veszelyite (Cu₂Zn(PO₄)(OH)₃·2H₂O) by r²SCAN => atomic volume 9 A^3/atom; vs lab value: volume = 9.18 Å³/atom (296 K, diffraction)
Ca₆As₂PCl₃ (C2/m) by r2SCAN+rVV10 => atomic volume 26 A^3/atom